First-principles data

* HfRhBi (space group F-43m): r²SCAN+D4 calculated density 12.64 g cm⁻³, energy above the lowest-energy combination of other phases -114 meV/atom
* cubic BeTe (beryllium telluride) (space group F-43m, #216): diffusion Monte Carlo on cohesion (with LDA's fixed nodes, against r²SCAN+rVV10) change in cohesive energy on going from DFT to diffusion QMC -0.26 eV atom⁻¹
* orthorhombic tantalum manganese boride TaMnB2 (space group Pmc21, #26): r2SCAN maximum local moment m_max 2.50 μB, μ0M 0.67 T, magnitude of the spin polarization at the Fermi level 2 %, ferromagnetic stabilization energy relative to the lowest competing magnetic order 11 meV per magnetic atom
* monoclinic thallium lanthanum oxide TlLaO3 (space group P21/m, #11): r2SCAN net spin moment 0.0 μB per atom
* orthorhombic calcium iron oxide Ca7Fe2O9 (space group Imm2, #44): r²SCAN+U calculated density 3.74 g cm⁻³, energy above the lowest-energy combination of other phases 48 meV/atom
* Sr2B2O5 (space group P-1): r2SCAN volume 14 A^3/atom [expt.: Sr2B2O5 (P21/c): volume 13.56 Å³/atom (diffraction)]
* rhombohedral lanthanum magnesium arsenide LaMg3As3 (space group R3m, #160): r²SCAN+rVV10 volume 25 A^3/atom
* tetragonal titanium tungsten cobalt germanide TiWCo2Ge2 (space group I-42d, #122): r2SCAN calculated density 9.43 g cm⁻³, energy above the lowest-energy combination of other phases -52 meV/atom, E_coh 5.36 eV atom⁻¹
* BaZnOTe (space group P21/m): HSEsol calculated minimum direct band gap 2.97 eV, calculated density 5.40 g cm⁻³, energy above the lowest-energy combination of other phases 47 meV/atom
* hexagonal thorium nickel iodide Th2Ni2I (space group P63/mmc, #194): r²SCAN+rVV10 calculated density 9.35 g cm⁻³, energy above the lowest-energy combination of other phases 30 meV/atom, E_coh 5.44 eV atom⁻¹, density of states at the Fermi level 0.67 per eV per atom
* monoclinic magnesium iron oxide Mg2FeO3 (space group C2/m, #12), transition: Curie: r²SCAN+U fit to orders Curie-Weiss temperature from energy mapping 55 K
* cubic intermetallic Ca4Ni7In6 (space group Im-3m, #229): r2SCAN net spin moment 0.0 μB per atom
* tetragonal Li2Ba2OTe2 (space group I4/mmm, #139): r²SCAN+rVV10 volume 28 A^3/atom
* monoclinic ordered K0.5Na0.5BO2 (space group P21/m, #11): HSE06 volume 14 A^3/atom
* tetragonal lanthanum gold arsenide LaAuAs2 (space group P4/nmm, #129): r2SCAN calculated density 8.94 g cm⁻³, energy above the lowest-energy combination of other phases 32 meV/atom, E_coh 4.18 eV atom⁻¹, density of states at the Fermi level 0.23 per eV per atom
* tetragonal AcTeF (space group P4/nmm, #129): r²SCAN+rVV10 calculated density 8.10 g cm⁻³, energy above the lowest-energy combination of other phases 49 meV/atom, E_coh 5.53 eV atom⁻¹
* hexagonal YHSe (space group P63/mmc, #194): HSEsol net spin moment 0.0 μB per atom
* BaCaY2O5 (space group Cmcm): PBE volume 16 A^3/atom
* orthorhombic scandium nickel carbide ScNiC2 (space group Amm2, #38): r2SCAN net spin moment 0.0 μB per atom
* rhombohedral sodium magnesium cadmium phosphide Na3Mg2Cd4P5 (space group R-3m, #166): PBEsol, harmonic lowest Γ-point optical phonon frequency (PBEsol, negative if imaginary) 29 1/cm, ω_max(Γ) (PBEsol, no NAC) 372 1/cm, PBEsol-calculated frequency of the lowest-lying cell-doubling phonon (negative for an unstable mode) 17 1/cm, most negative imaginary-mode wavenumber calculated with the PBEsol functional (0 if none) 0 1/cm, highest phonon frequency calculated with PBEsol 372 1/cm, centroid of the PBEsol phonon density of states 166 1/cm
* monoclinic PbU2O4Cl4 (space group C2/m, #12): r²SCAN+rVV10 calculated density 5.95 g cm⁻³, energy above the lowest-energy combination of other phases 29 meV/atom, E_coh 5.51 eV atom⁻¹
* monoclinic Mg2AlO2(BO3) (space group P2/m, #10): r2SCAN ΔHf -3.0 eV atom⁻¹
* LaCuSe2 (space group P21/c): HSE06 calculated bandgap 1.7 eV
* Hf2Nb7B2C9 (space group Cmmm), no spin: r2SCAN ΔHf -0.6 eV atom⁻¹
* monoclinic barium platinum selenide BaPt4Se6 (space group C2/m, #12), spin polarisation off: r2SCAN calculated bandgap 0.6 eV
* tetragonal sodium zinc arsenide NaZnAs (space group P4/nmm, #129): HSE06 calculated bandgap 1.2 eV
* Lu2MnSe4 spinel: PBE net spin moment 0.0 μB per atom
* Au4SiO4 (space group P42/nmc): r2SCAN volume 19 A^3/atom
* trigonal sodium silver niobium oxide Na5Ag2Nb4O8 (space group P-3m1, #164): r2SCAN calculated density 5.95 g cm⁻³, energy above the lowest-energy combination of other phases 30 meV/atom, E_coh 5.19 eV atom⁻¹, density of states at the Fermi level 0.05 per eV per atom
* rhombohedral Sc2Ti3CH2 (space group R-3m, #166): PBEsol ΔHf -0.4 eV atom⁻¹
* orthorhombic rubidium manganese chromium selenide RbMnCrSe2 (space group Cccm, #66): r2SCAN calculated bandgap 1.1 eV
* double perovskite strontium iron molybdate (space group I4/m, #87): r2SCAN maximum local moment m_max 3.74 μB, μ0M 0.38 T, magnitude of the spin polarization at the Fermi level 100 %, ferromagnetic stabilization energy relative to the lowest competing magnetic order 116 meV per magnetic atom [expt.: saturation magnetisation 0.25 T (298 K)]